Relaxed structures from a DFT study of K on Li's site in LiNbO3 (R3c)

They can include metastable forms and reference structures, such as a clean host or a free molecule. Learned potentials proposed many of the starting structures, and made any amorphous part.

A periodic cell (KLi15Nb16O48, charge +3, atomic moments summing to 0.9 μB), relaxed in r2SCAN with forces of up to 0.34 eV/Å left:
80
Lattice="-5.1376 -8.8986 0 -10.2753 0 0 -5.1376 -2.9662 -9.2559" pbc="T T T"
Li -12.807 -7.496 -9.213
Li -10.274 -2.958 -9.212
O -13.505 -3.781 -8.916
Nb -15.54 -6.253 -8.765
Nb -12.843 -10.344 -8.522
Nb -10.252 -5.862 -8.511
Nb -17.912 -10.28 -8.43
O -14.388 -4.348 -8.067
O -14.403 -7.285 -7.656
O -9.224 -7.267 -7.693
O -6.614 -2.806 -7.731
O -14.5 -10.526 -7.612
O -9.321 -10.5 -7.596
O -17.217 -8.778 -7.621
O -12.154 -8.812 -7.636
O -11.911 -6.089 -7.623
O -6.734 -6.065 -7.616
O -9.545 -4.342 -7.635
O -11.765 -2.746 -7.577
Li -7.603 -4.401 -7.06
Li -10.268 -8.81 -6.971
Li -15.341 -8.884 -6.868
Li -12.654 -4.417 -6.81
Nb -12.843 -7.38 -6.234
Nb -7.719 -7.412 -6.215
Nb -10.218 -2.919 -6.194
Nb -5.17 -2.859 -6.229
O -6.119 -4.312 -5.484
O -13.536 -5.836 -5.384
O -8.468 -5.847 -5.376
O -11.236 -4.301 -5.354
O -13.74 -3.171 -5.438
O -16.059 -10.305 -5.281
O -11.003 -10.312 -5.291
O -13.838 -8.741 -5.327
O -8.694 -8.748 -5.338
O -16.327 -7.571 -5.311
O -11.177 -7.612 -5.308
O -8.544 -3.064 -5.277
Li -12.868 -10.306 -4.661
Li -10.357 -5.931 -4.659
Li -5.15 -5.874 -4.708
Li -12.846 -1.495 -4.642
Nb -7.801 -4.542 -4.038
Nb -12.838 -4.413 -3.968
Nb -10.341 -8.904 -3.896
Nb -15.403 -8.84 -3.932
O -6.671 -5.764 -3.159
O -11.861 -5.806 -3.098
O -6.91 -2.981 -3.061
O -12.187 -2.871 -3.116
O -4.142 -1.356 -3.066
O -6.75 -9.055 -2.955
O -9.567 -7.38 -3.007
O -14.756 -7.327 -3
O -9.374 -4.663 -3.012
O -4.236 -4.572 -3.047
O -11.956 -9.09 -2.933
O -9.221 -1.24 -2.857
Li -12.866 -7.329 -2.454
Li -10.326 -2.934 -2.44
Li -7.668 -7.392 -2.34
Li -5.024 -2.95 -2.313
Nb -10.331 -6.093 -1.663
Nb -5.184 -5.757 -1.674
Nb -7.606 -1.849 -1.739
Nb -2.632 -1.485 -1.64
O -11.441 -7.405 -0.778
O -6.456 -6.896 -0.828
O -8.733 -3.065 -0.839
O -11.25 -1.942 -0.802
O -8.332 -8.847 -0.688
K -15.326 -8.727 -0.737
O -13.872 -6.306 -0.69
O -11.166 -4.57 -0.699
O -5.818 -4.255 -0.74
O -3.624 -2.839 -0.75
O -6.052 -1.594 -0.677
O -8.828 -6.09 -0.585
Li -2.772 -4.477 -0.06

A periodic cell (KLi15Nb16O48, charge +4), relaxed in HSE06 with forces of up to 0.11 eV/Å left:
80
Lattice="-5.1376 -8.8986 0 -10.2753 0 0 -5.1376 -2.9662 -9.2559" pbc="T T T"
Li -7.682 -7.391 -9.226
Li -12.788 -7.334 -9.163
Li -10.252 -3.07 -9.229
Nb -15.372 -5.981 -8.505
Nb -10.265 -5.932 -8.508
Nb -12.938 -10.4 -8.358
Nb -17.963 -10.324 -8.36
O -14.662 -10.541 -7.684
O -9.38 -10.593 -7.611
O -17.292 -8.809 -7.583
O -14.326 -7.282 -7.635
O -9.264 -7.215 -7.589
O -11.887 -6.197 -7.594
O -6.746 -6.197 -7.632
O -14.779 -4.475 -7.624
O -9.696 -4.389 -7.608
O -6.726 -2.831 -7.595
O -12.208 -8.98 -7.464
O -11.956 -2.787 -7.501
Li -12.852 -4.514 -7.066
Li -7.725 -4.498 -7.122
Li -15.387 -8.814 -6.925
Li -10.285 -8.844 -6.909
Nb -5.159 -2.914 -6.294
Nb -12.856 -7.411 -6.164
Nb -7.675 -7.397 -6.207
Nb -10.287 -2.903 -6.179
O -6.151 -4.28 -5.359
O -10.847 -10.358 -5.325
O -16.065 -10.329 -5.251
O -13.878 -8.702 -5.256
O -8.692 -8.69 -5.302
O -16.363 -7.598 -5.261
O -11.193 -7.626 -5.287
O -13.496 -5.91 -5.281
Li -10.293 -5.934 -5.315
O -8.368 -5.834 -5.348
O -11.274 -4.288 -5.306
O -13.787 -3.188 -5.325
O -8.648 -3.078 -5.343
Li -12.8 -10.277 -4.699
Li -15.398 -5.943 -4.694
Li -7.695 -10.309 -4.555
Nb -7.61 -4.464 -4.103
Nb -12.841 -4.307 -4.07
Nb -15.427 -8.873 -3.871
Nb -10.227 -8.897 -3.911
O -11.88 -9.168 -3.145
O -6.709 -5.69 -3.121
O -12.211 -2.941 -3.058
O -11.912 -5.77 -2.986
O -4.213 -4.599 -3.001
O -9.369 -4.548 -3.037
O -7.013 -2.92 -3.042
O -4.1 -1.321 -3.013
O -6.748 -9.158 -2.922
O -14.901 -7.345 -2.893
O -9.237 -1.175 -2.87
O -9.593 -7.431 -2.84
Li -12.914 -7.485 -2.637
Li -7.643 -7.448 -2.534
Li -5.049 -2.9 -2.312
Li -10.273 -2.771 -2.316
Nb -10.319 -5.768 -2.066
Nb -5.064 -5.668 -1.696
Nb -7.534 -1.647 -1.744
Nb -2.634 -1.538 -1.548
O -12.862 -8.523 -0.906
O -6.782 -6.833 -0.866
O -11.651 -7.73 -0.756
O -8.065 -6.154 -0.724
O -5.849 -4.326 -0.705
O -3.628 -2.881 -0.708
O -8.678 -2.652 -0.687
O -11.293 -2.077 -0.746
O -6.012 -1.689 -0.702
O -8.283 -8.969 -0.557
O -13.973 -6.143 -0.577
O -10.694 -4.792 -0.573
K -15.373 -8.765 -0.546

A periodic cell (KLi15Nb16O48, charge +3, net moment 1 μB), relaxed in HSE06 with forces of up to 0.24 eV/Å left:
80
Lattice="-5.1376 -8.8986 0 -10.2753 0 0 -5.1376 -2.9662 -9.2559" pbc="T T T"
Li -12.833 -7.42 -9.236
Li -17.922 -7.338 -9.241
O -10.488 -9.819 -8.879
Nb -17.628 -10.322 -8.777
Nb -15.446 -5.944 -8.518
Nb -10.339 -5.95 -8.51
Nb -12.977 -10.383 -8.408
O -9.577 -10.298 -8.075
O -17.364 -8.853 -7.671
O -9.701 -4.375 -7.688
O -14.874 -4.34 -7.713
O -14.591 -10.561 -7.609
O -12.364 -8.843 -7.567
O -14.457 -7.223 -7.597
O -9.314 -7.219 -7.608
O -6.808 -6.163 -7.638
O -11.973 -6.148 -7.642
O -6.809 -2.779 -7.562
O -11.929 -2.744 -7.627
Li -12.941 -4.382 -7.093
Li -7.799 -4.5 -6.994
Li -15.467 -8.83 -6.888
Li -10.419 -8.731 -6.811
Nb -12.917 -7.39 -6.193
Nb -7.74 -7.428 -6.231
Nb -5.226 -3.051 -6.204
Nb -10.279 -2.973 -6.208
O -13.804 -3.172 -5.481
O -10.892 -10.338 -5.417
O -8.744 -8.753 -5.384
O -11.276 -4.357 -5.366
O -16.061 -10.371 -5.302
O -13.893 -8.696 -5.273
O -16.383 -7.654 -5.322
O -11.254 -7.617 -5.341
O -13.567 -5.88 -5.275
O -8.324 -5.894 -5.304
O -6.135 -4.334 -5.274
O -8.683 -3.195 -5.331
Li -12.84 -10.372 -4.655
Li -15.46 -5.998 -4.712
Li -10.236 -6.011 -4.686
Li -12.892 -1.524 -4.73
Nb -10.296 -8.913 -3.959
Nb -12.703 -4.478 -4.035
Nb -15.466 -8.914 -3.926
Nb -7.664 -4.502 -3.884
O -12.276 -2.913 -3.152
O -11.924 -9.156 -3.113
O -9.639 -7.386 -3.086
O -4.208 -4.53 -3.05
O -7.084 -2.927 -3.052
O -6.786 -9.142 -3
O -11.813 -5.73 -3.016
O -9.337 -4.647 -2.99
O -9.321 -1.266 -2.962
O -4.177 -1.325 -3.026
O -14.907 -7.367 -2.869
O -6.699 -5.756 -2.934
Li -12.835 -7.482 -2.475
Li -7.775 -7.488 -2.49
Li -10.31 -2.937 -2.356
Li -5.206 -2.862 -2.336
Nb -4.844 -5.664 -1.763
Nb -10.089 -5.9 -1.651
Nb -2.682 -1.603 -1.659
Nb -7.667 -1.52 -1.634
O -13.552 -6.053 -0.858
O -13.2 -8.781 -0.808
O -8.451 -6.244 -0.765
O -11.385 -2.165 -0.819
K -15.582 -8.925 -0.738
O -8.112 -8.881 -0.682
O -11.027 -7.34 -0.688
O -5.794 -4.486 -0.679
O -3.688 -2.843 -0.732
O -8.737 -2.714 -0.68
O -6.052 -1.766 -0.739
O -10.793 -4.604 -0.596
Li -5.021 -0.175 -0.092

A periodic cell (KLi15Nb16O48, charge +2), relaxed in HSE06 with forces of up to 0.15 eV/Å left:
80
Lattice="-5.1376 -8.8986 0 -10.2753 0 0 -5.1376 -2.9662 -9.2559" pbc="T T T"
Li -12.846 -7.405 -9.247
Li -17.913 -7.314 -9.246
O -10.564 -9.748 -9.03
Nb -17.771 -10.322 -8.7
Nb -15.434 -5.96 -8.513
Nb -10.336 -5.935 -8.51
Nb -12.926 -10.378 -8.428
O -9.56 -10.322 -8.168
O -17.344 -8.836 -7.654
O -14.846 -4.378 -7.686
O -9.707 -4.366 -7.674
O -14.553 -10.589 -7.633
O -14.457 -7.235 -7.586
O -9.305 -7.198 -7.619
O -6.804 -6.151 -7.634
O -11.973 -6.149 -7.639
O -6.8 -2.799 -7.57
O -11.961 -2.732 -7.602
O -12.396 -8.839 -7.538
Li -10.37 -8.833 -7.007
Li -7.801 -4.496 -6.978
Li -12.928 -4.402 -7.032
Li -15.449 -8.866 -6.9
Nb -12.889 -7.398 -6.176
Nb -7.721 -7.421 -6.225
Nb -5.216 -3.051 -6.23
Nb -10.278 -2.973 -6.196
O -13.809 -3.174 -5.455
O -10.883 -10.333 -5.441
O -8.714 -8.754 -5.379
O -11.288 -4.331 -5.354
O -16.049 -10.354 -5.313
O -13.882 -8.688 -5.25
O -16.376 -7.634 -5.3
O -11.233 -7.609 -5.345
O -13.558 -5.876 -5.281
O -8.325 -5.892 -5.304
O -6.13 -4.311 -5.275
O -8.683 -3.195 -5.319
Li -12.828 -10.383 -4.661
Li -10.247 -5.986 -4.666
Li -12.868 -1.536 -4.714
Li -5.171 -5.969 -4.639
Nb -10.286 -8.923 -3.984
Nb -12.75 -4.491 -3.993
Nb -15.448 -8.908 -3.899
Nb -7.679 -4.512 -3.87
O -11.914 -9.168 -3.144
O -9.647 -7.403 -3.07
O -12.272 -2.918 -3.145
O -7.074 -2.932 -3.053
O -6.79 -9.144 -3.004
O -11.81 -5.736 -3.012
O -9.334 -4.669 -2.982
O -4.201 -4.598 -3.015
O -9.323 -1.284 -2.963
O -4.179 -1.336 -3.042
O -6.71 -5.765 -2.929
O -14.902 -7.379 -2.845
Li -7.783 -7.491 -2.465
Li -12.824 -7.478 -2.442
Li -10.304 -2.961 -2.344
Li -5.19 -2.92 -2.325
Nb -2.679 -1.591 -1.658
Nb -10.138 -5.941 -1.621
Nb -4.896 -5.714 -1.643
Nb -7.648 -1.522 -1.642
O -13.165 -8.774 -0.859
O -13.537 -6 -0.853
O -8.469 -6.25 -0.761
O -11.392 -2.167 -0.814
K -15.523 -8.964 -0.658
O -8.118 -8.872 -0.695
O -11.11 -7.291 -0.654
O -5.827 -4.381 -0.726
O -3.686 -2.827 -0.722
O -8.726 -2.707 -0.671
O -6.04 -1.721 -0.726
O -10.778 -4.583 -0.604
Li -5.056 -0.107 -0.046

A periodic cell (KLi15Nb16O48, charge +1, net moment 1 μB), relaxed in HSE06 with forces of up to 0.18 eV/Å left:
80
Lattice="-5.1376 -8.8986 0 -10.2753 0 0 -5.1376 -2.9662 -9.2559" pbc="T T T"
Li -12.846 -7.403 -9.228
Li -10.246 -2.988 -9.227
Nb -12.869 -10.362 -8.526
Nb -17.918 -10.331 -8.477
Nb -15.446 -5.974 -8.516
Nb -10.267 -5.938 -8.507
O -14.511 -10.598 -7.654
O -14.408 -7.275 -7.677
O -11.921 -6.145 -7.657
O -6.723 -2.759 -7.653
O -9.282 -10.608 -7.639
O -12.222 -8.856 -7.634
O -17.277 -8.816 -7.628
O -9.273 -7.255 -7.635
O -6.79 -6.142 -7.613
O -14.81 -4.462 -7.643
O -9.638 -4.411 -7.639
O -11.851 -2.793 -7.599
Li -10.276 -8.919 -6.982
Li -12.862 -4.462 -6.969
Li -7.704 -4.416 -7.003
Li -15.37 -8.903 -6.95
Nb -5.136 -2.969 -6.26
Nb -12.844 -7.42 -6.229
Nb -7.694 -7.41 -6.21
Nb -10.29 -2.954 -6.209
O -10.875 -10.335 -5.4
O -8.68 -8.743 -5.353
O -13.498 -5.906 -5.353
O -6.179 -4.264 -5.364
O -13.795 -3.22 -5.363
O -16.048 -10.344 -5.308
O -13.856 -8.716 -5.334
O -16.362 -7.601 -5.294
O -11.204 -7.624 -5.35
O -8.377 -5.884 -5.324
O -11.274 -4.293 -5.333
O -8.647 -3.147 -5.325
Li -12.797 -10.345 -4.73
Li -10.311 -5.947 -4.71
Li -5.145 -5.898 -4.651
Li -12.847 -1.536 -4.653
Nb -10.239 -8.896 -3.962
Nb -7.717 -4.476 -3.988
Nb -15.414 -8.886 -3.899
Nb -12.848 -4.468 -3.949
O -11.889 -9.168 -3.158
O -6.721 -5.72 -3.085
O -4.226 -4.668 -3.051
O -12.244 -2.942 -3.095
O -4.136 -1.341 -3.057
O -6.739 -9.135 -2.963
O -14.818 -7.382 -2.964
O -9.633 -7.393 -3.036
O -11.871 -5.791 -3.036
O -9.355 -4.636 -3.004
O -7.023 -2.929 -3.047
O -9.263 -1.248 -2.945
Li -12.858 -7.443 -2.472
Li -10.322 -2.902 -2.368
Li -7.681 -7.422 -2.313
Li -5.085 -2.992 -2.347
Nb -10.253 -5.876 -1.685
Nb -7.541 -1.599 -1.719
Nb -5.147 -5.819 -1.602
Nb -2.657 -1.543 -1.626
O -12.974 -8.657 -0.877
O -6.35 -6.986 -0.777
O -11.341 -2.013 -0.769
O -8.295 -8.906 -0.692
O -11.269 -7.309 -0.679
O -8.742 -6.146 -0.679
O -10.93 -4.502 -0.671
O -5.817 -4.325 -0.731
O -3.635 -2.852 -0.73
O -8.681 -2.649 -0.698
O -5.997 -1.697 -0.726
O -13.864 -6.141 -0.638
K -15.297 -8.907 -0.52
Li -2.589 -4.434 -0.02

A periodic cell (KLi15Nb16O48), relaxed in HSE06 with forces of up to 0.15 eV/Å left:
80
Lattice="-5.1376 -8.8986 0 -10.2753 0 0 -5.1376 -2.9662 -9.2559" pbc="T T T"
Li -12.836 -7.395 -9.254
Li -7.718 -7.417 -9.253
Nb -17.919 -10.368 -8.526
Nb -12.878 -10.333 -8.526
Nb -15.428 -5.989 -8.526
Nb -10.271 -5.93 -8.513
O -14.511 -10.578 -7.654
O -9.273 -10.606 -7.652
O -17.309 -8.84 -7.652
O -14.411 -7.284 -7.65
O -11.92 -6.14 -7.652
O -14.817 -4.464 -7.651
O -6.73 -2.733 -7.651
O -12.204 -8.845 -7.622
O -9.277 -7.258 -7.647
O -6.786 -6.157 -7.626
O -9.623 -4.408 -7.646
O -11.828 -2.802 -7.623
Li -10.252 -8.923 -6.972
Li -12.866 -4.459 -6.967
Li -7.687 -4.429 -6.974
Li -15.408 -8.902 -6.932
Nb -5.135 -2.964 -6.261
Nb -12.84 -7.423 -6.217
Nb -7.697 -7.408 -6.218
Nb -10.282 -2.96 -6.218
O -10.875 -10.327 -5.389
O -8.687 -8.742 -5.353
O -13.501 -5.902 -5.354
O -6.167 -4.255 -5.389
O -13.784 -3.213 -5.379
O -16.047 -10.348 -5.323
O -13.839 -8.726 -5.322
O -16.352 -7.623 -5.313
O -11.201 -7.61 -5.333
O -8.355 -5.89 -5.342
O -11.269 -4.291 -5.34
O -8.639 -3.149 -5.344
Li -12.795 -10.367 -4.667
Li -5.167 -5.898 -4.663
Li -12.85 -1.525 -4.661
Li -10.271 -5.929 -4.633
Nb -15.408 -8.897 -3.894
Nb -10.25 -8.885 -3.946
Nb -12.84 -4.472 -3.945
Nb -7.723 -4.434 -3.947
O -11.885 -9.143 -3.11
O -6.691 -5.724 -3.105
O -4.225 -4.65 -3.058
O -12.245 -2.935 -3.102
O -7.04 -2.917 -3.056
O -4.142 -1.338 -3.054
O -6.741 -9.13 -2.969
O -14.802 -7.399 -2.963
O -9.612 -7.387 -3.035
O -11.863 -5.778 -3.036
O -9.344 -4.637 -3.042
O -9.277 -1.279 -2.961
Li -12.822 -7.458 -2.329
Li -7.672 -7.386 -2.33
Li -10.315 -2.96 -2.325
Li -5.133 -2.969 -2.337
Nb -10.271 -5.93 -1.603
Nb -5.148 -5.817 -1.628
Nb -7.601 -1.53 -1.631
Nb -2.663 -1.547 -1.627
O -13.112 -8.819 -0.786
O -6.353 -6.956 -0.786
O -11.36 -2.019 -0.772
O -8.289 -8.897 -0.694
O -11.212 -7.223 -0.677
O -13.843 -6.172 -0.684
O -8.687 -6.094 -0.669
O -10.924 -4.468 -0.683
O -5.8 -4.33 -0.73
O -3.627 -2.86 -0.729
O -8.701 -2.725 -0.691
O -5.989 -1.715 -0.721
K -15.406 -8.898 -0.496
Li -5.122 -0.009 -0.003

A periodic cell (KLi15Nb16O48, charge -1, net moment 1 μB), relaxed in HSE06 with forces of up to 0.13 eV/Å left:
80
Lattice="-5.1376 -8.8986 0 -10.2753 0 0 -5.1376 -2.9662 -9.2559" pbc="T T T"
Nb -12.859 -10.359 -8.581
Nb -10.265 -5.972 -8.562
Nb -17.922 -10.363 -8.531
Nb -15.426 -5.983 -8.536
O -9.28 -10.594 -7.662
O -14.422 -7.28 -7.654
O -14.81 -4.458 -7.666
O -6.718 -2.749 -7.651
O -14.52 -10.579 -7.645
O -12.247 -8.863 -7.562
O -17.299 -8.844 -7.648
O -9.27 -7.275 -7.648
O -6.785 -6.157 -7.63
O -11.923 -6.131 -7.641
O -9.654 -4.423 -7.628
O -11.844 -2.8 -7.628
Li -10.271 -8.93 -6.98
Li -12.859 -4.454 -6.974
Li -7.703 -4.433 -6.994
Li -15.392 -8.908 -6.945
Nb -12.805 -7.419 -6.259
Nb -10.245 -2.952 -6.273
Nb -5.149 -2.965 -6.272
Nb -7.701 -7.41 -6.22
O -10.88 -10.327 -5.392
O -6.159 -4.266 -5.388
O -13.791 -3.202 -5.398
O -16.043 -10.344 -5.311
O -8.681 -8.75 -5.35
O -13.845 -8.665 -5.267
O -16.363 -7.614 -5.311
O -11.181 -7.604 -5.332
O -13.509 -5.89 -5.349
O -8.36 -5.891 -5.347
O -11.273 -4.254 -5.32
O -8.623 -3.149 -5.348
Li -12.793 -10.345 -4.684
Li -10.274 -5.908 -4.651
Li -5.159 -5.903 -4.672
Li -12.839 -1.549 -4.672
Nb -12.829 -4.496 -3.997
Nb -15.395 -8.934 -3.939
Nb -10.248 -8.879 -3.948
Nb -7.722 -4.43 -3.949
O -11.888 -9.14 -3.114
O -6.701 -5.726 -3.108
O -4.223 -4.639 -3.055
O -12.278 -2.937 -3.09
O -7.031 -2.92 -3.055
O -4.159 -1.337 -3.054
O -9.601 -7.389 -3.032
O -11.859 -5.79 -3.045
O -9.345 -4.636 -3.047
O -9.272 -1.297 -2.965
O -6.752 -9.126 -2.945
O -14.848 -7.417 -2.908
Li -10.335 -2.964 -2.352
Li -12.845 -7.464 -2.349
Li -7.652 -7.393 -2.33
Li -5.119 -2.98 -2.319
Nb -5.102 -5.835 -1.679
Nb -2.628 -1.534 -1.673
Nb -10.285 -5.934 -1.609
Nb -7.605 -1.531 -1.632
O -13.126 -8.823 -0.789
O -11.342 -2.019 -0.778
O -8.296 -8.893 -0.687
O -11.211 -7.237 -0.681
O -6.366 -6.9 -0.728
O -13.814 -6.167 -0.689
O -8.708 -6.083 -0.667
O -10.938 -4.471 -0.688
O -5.79 -4.321 -0.714
O -3.619 -2.818 -0.702
O -8.692 -2.739 -0.692
O -5.996 -1.702 -0.729
K -15.422 -8.874 -0.533
Li -7.678 -4.449 -0.009
Li -2.582 -4.435 -0.012
Li -5.106 -0.022 -0.004

A periodic cell (KLi15Nb16O48, charge +1, net moment 1 μB), relaxed in HSE06 with forces of up to 0.15 eV/Å left:
80
Lattice="-5.1376 -8.8986 0 -10.2753 0 0 -5.1376 -2.9662 -9.2559" pbc="T T T"
Li -15.404 -11.855 -9.228
Li -7.727 -7.417 -9.232
Nb -17.947 -10.362 -8.525
Nb -12.852 -10.323 -8.513
Nb -15.387 -6.022 -8.472
Nb -10.277 -5.929 -8.501
O -14.501 -10.584 -7.675
O -9.297 -10.599 -7.656
O -17.322 -8.833 -7.648
O -12.186 -8.845 -7.605
O -14.397 -7.331 -7.619
O -9.269 -7.243 -7.638
O -11.917 -6.143 -7.639
O -6.76 -6.147 -7.603
O -14.811 -4.463 -7.639
O -9.622 -4.404 -7.648
O -11.827 -2.782 -7.631
O -6.731 -2.741 -7.641
Li -10.233 -8.916 -6.998
Li -12.851 -4.431 -6.976
Li -7.694 -4.43 -6.967
Li -15.424 -8.939 -6.93
Nb -5.141 -2.957 -6.258
Nb -12.841 -7.421 -6.201
Nb -7.689 -7.406 -6.207
Nb -10.274 -2.96 -6.228
O -10.875 -10.308 -5.368
O -11.279 -4.279 -5.352
O -6.163 -4.246 -5.371
O -13.789 -3.208 -5.391
O -16.025 -10.336 -5.331
O -13.812 -8.728 -5.299
O -8.68 -8.737 -5.332
O -16.345 -7.626 -5.297
O -11.18 -7.587 -5.313
O -13.508 -5.907 -5.348
O -8.345 -5.886 -5.335
O -8.638 -3.153 -5.344
Li -10.259 -5.878 -4.673
Li -12.829 -1.535 -4.733
Li -12.8 -10.384 -4.649
Li -5.178 -5.893 -4.649
Nb -10.293 -8.846 -3.987
Nb -12.85 -4.473 -3.956
Nb -15.395 -8.898 -3.89
Nb -7.715 -4.428 -3.944
O -11.868 -9.12 -3.094
O -6.695 -5.719 -3.092
O -4.228 -4.65 -3.056
O -12.265 -2.911 -3.146
O -14.803 -7.396 -2.954
O -9.613 -7.366 -2.998
O -11.859 -5.756 -3.035
O -9.35 -4.624 -3.048
O -7.051 -2.902 -3.047
O -9.256 -1.274 -2.957
O -4.17 -1.339 -3.046
O -6.722 -9.154 -2.947
Li -10.288 -2.945 -2.444
Li -12.85 -7.434 -2.312
Li -7.628 -7.394 -2.349
Li -5.182 -3.003 -2.339
Nb -10.244 -5.949 -1.658
Nb -2.77 -1.552 -1.727
Nb -5.142 -5.825 -1.621
Nb -7.604 -1.526 -1.601
O -11.281 -2.205 -0.866
O -13.136 -8.801 -0.781
O -6.346 -6.97 -0.772
O -8.232 -8.945 -0.702
O -11.221 -7.153 -0.68
O -13.838 -6.156 -0.682
O -8.704 -6.077 -0.66
O -10.954 -4.361 -0.694
O -5.782 -4.321 -0.729
O -3.596 -2.858 -0.732
O -5.972 -1.7 -0.72
O -8.656 -2.723 -0.64
K -15.466 -8.991 -0.516
Li -7.666 -4.432 -0.009

A periodic cell (KLi15Nb16O48, charge +4), relaxed in DD-RSH-CAM with forces of up to 0.20 eV/Å left:
80
Lattice="-5.1376 -8.8986 0 -10.2753 0 0 -5.1376 -2.9662 -9.2559" pbc="T T T"
Li -12.765 -7.362 -9.164
Li -7.705 -7.368 -9.195
Li -10.258 -3.085 -9.247
Nb -15.367 -5.983 -8.51
Nb -10.269 -5.93 -8.516
Nb -12.93 -10.404 -8.355
Nb -17.968 -10.327 -8.358
O -14.636 -10.558 -7.674
O -9.376 -10.611 -7.606
O -17.322 -8.82 -7.577
O -14.318 -7.265 -7.631
O -9.254 -7.185 -7.59
O -11.874 -6.213 -7.595
O -6.73 -6.221 -7.642
O -14.801 -4.484 -7.631
O -9.723 -4.393 -7.614
O -6.725 -2.819 -7.581
O -12.228 -8.983 -7.453
O -11.951 -2.762 -7.489
Li -12.857 -4.51 -7.084
Li -7.725 -4.503 -7.141
Li -15.387 -8.811 -6.943
Li -10.294 -8.828 -6.899
Nb -5.166 -2.905 -6.284
Nb -12.857 -7.413 -6.159
Nb -7.673 -7.397 -6.202
Nb -10.289 -2.901 -6.176
Li -10.29 -5.926 -5.404
O -8.347 -5.833 -5.361
O -10.83 -10.353 -5.318
O -13.879 -8.683 -5.251
O -8.7 -8.661 -5.292
O -16.369 -7.607 -5.264
O -11.197 -7.632 -5.293
O -13.481 -5.911 -5.285
O -11.283 -4.273 -5.311
O -6.154 -4.265 -5.35
O -13.806 -3.207 -5.333
O -8.661 -3.101 -5.346
O -16.042 -10.33 -5.242
Li -12.803 -10.265 -4.698
Li -15.39 -5.949 -4.705
Li -7.685 -10.293 -4.542
Nb -7.598 -4.461 -4.104
Nb -12.85 -4.307 -4.076
Nb -15.424 -8.864 -3.869
Nb -10.234 -8.888 -3.905
O -11.869 -9.177 -3.136
O -6.712 -5.673 -3.111
O -9.358 -4.533 -3.058
O -12.241 -2.934 -3.073
O -11.921 -5.743 -2.99
O -4.203 -4.608 -3.003
O -7.035 -2.919 -3.05
O -4.096 -1.289 -3.01
O -6.734 -9.165 -2.926
O -14.912 -7.342 -2.899
O -9.235 -1.155 -2.874
O -9.624 -7.423 -2.818
Li -12.914 -7.486 -2.564
Li -7.652 -7.452 -2.466
Li -5.039 -2.893 -2.316
Li -10.276 -2.735 -2.329
Nb -10.321 -5.742 -2.103
Nb -5.059 -5.674 -1.702
Nb -7.547 -1.653 -1.746
Nb -2.627 -1.537 -1.552
O -12.898 -8.575 -0.875
O -11.709 -7.765 -0.752
O -6.722 -6.839 -0.84
O -11.302 -2.103 -0.76
O -8.011 -6.189 -0.72
O -5.819 -4.333 -0.704
O -3.637 -2.848 -0.712
O -8.688 -2.644 -0.696
O -6.03 -1.71 -0.711
O -8.246 -8.968 -0.564
O -13.976 -6.165 -0.591
O -10.648 -4.823 -0.584
K -15.384 -8.784 -0.535

A periodic cell (KLi15Nb16O48, charge +3, net moment 1 μB), relaxed in DD-RSH-CAM:
80
Lattice="-5.1376 -8.8986 0 -10.2753 0 0 -5.1376 -2.9662 -9.2559" pbc="T T T"
Li -12.818 -7.428 -9.241
Li -17.917 -7.333 -9.25
O -10.472 -9.84 -8.858
Nb -17.636 -10.317 -8.773
Nb -10.334 -5.952 -8.515
Nb -15.444 -5.943 -8.521
Nb -12.986 -10.394 -8.398
O -9.573 -10.305 -8.071
O -17.38 -8.85 -7.678
O -14.898 -4.351 -7.7
O -9.729 -4.379 -7.687
O -14.587 -10.578 -7.602
O -12.387 -8.855 -7.57
O -14.448 -7.2 -7.593
O -9.304 -7.198 -7.606
O -11.956 -6.172 -7.65
O -6.792 -6.178 -7.64
O -11.932 -2.723 -7.628
O -6.813 -2.767 -7.548
Li -12.945 -4.376 -7.101
Li -7.809 -4.508 -7
Li -15.469 -8.82 -6.89
Li -10.417 -8.727 -6.809
Nb -12.913 -7.393 -6.195
Nb -7.742 -7.424 -6.233
Nb -5.233 -3.056 -6.2
Nb -10.282 -2.97 -6.204
O -13.821 -3.187 -5.48
O -10.874 -10.346 -5.407
O -8.751 -8.73 -5.382
O -11.287 -4.334 -5.362
O -16.045 -10.374 -5.294
O -13.902 -8.673 -5.275
O -16.394 -7.67 -5.325
O -11.262 -7.638 -5.347
O -13.541 -5.888 -5.274
O -8.305 -5.902 -5.301
O -6.145 -4.32 -5.266
O -8.701 -3.211 -5.333
Li -12.842 -10.367 -4.651
Li -15.455 -6 -4.742
Li -10.235 -6.019 -4.694
Li -12.896 -1.527 -4.736
Nb -10.295 -8.913 -3.96
Nb -12.697 -4.476 -4.034
Nb -15.466 -8.914 -3.925
Nb -7.667 -4.503 -3.881
O -12.295 -2.913 -3.151
O -11.909 -9.171 -3.114
O -9.659 -7.391 -3.081
O -6.77 -9.149 -2.994
O -11.807 -5.708 -3.017
O -9.321 -4.67 -2.983
O -4.194 -4.543 -3.048
O -7.104 -2.932 -3.05
O -4.169 -1.301 -3.02
O -9.313 -1.242 -2.964
O -14.922 -7.366 -2.872
O -6.694 -5.736 -2.941
Li -12.83 -7.491 -2.477
Li -7.783 -7.493 -2.502
Li -10.306 -2.928 -2.352
Li -5.204 -2.85 -2.345
Nb -4.839 -5.666 -1.777
Nb -2.675 -1.597 -1.655
Nb -10.086 -5.899 -1.65
Nb -7.668 -1.518 -1.637
O -13.561 -6.063 -0.865
O -13.183 -8.782 -0.812
O -8.467 -6.264 -0.76
O -11.387 -2.16 -0.819
K -15.564 -8.93 -0.73
O -8.102 -8.888 -0.674
O -11.041 -7.314 -0.677
O -5.763 -4.499 -0.678
O -3.692 -2.816 -0.734
O -8.746 -2.683 -0.68
O -6.067 -1.786 -0.743
O -10.764 -4.596 -0.603
Li -5.041 -0.181 -0.097
